First-principles data

DFT-LDA run on A15 tungsten finished: average volume per atom = 15.7 Å³/atom [experiment: volume = 16.42 Å³/atom (diffraction)]
DFT-LDA run on C2H6Zn (P2_1/c, monoclinic), P = 8 GPa finished: average volume per atom = 6.5 Å³/atom
r2SCAN meta-GGA run on Hf5C4O (R-3m, rhombohedral) finished: average volume per atom = 12.4 Å³/atom
PET-OMat-S (machine-learned potential) run on NiCuAl2 (Imm2, orthorhombic), (001) in-plane biaxial strain of +3% finished: average volume per atom = 13.4 Å³/atom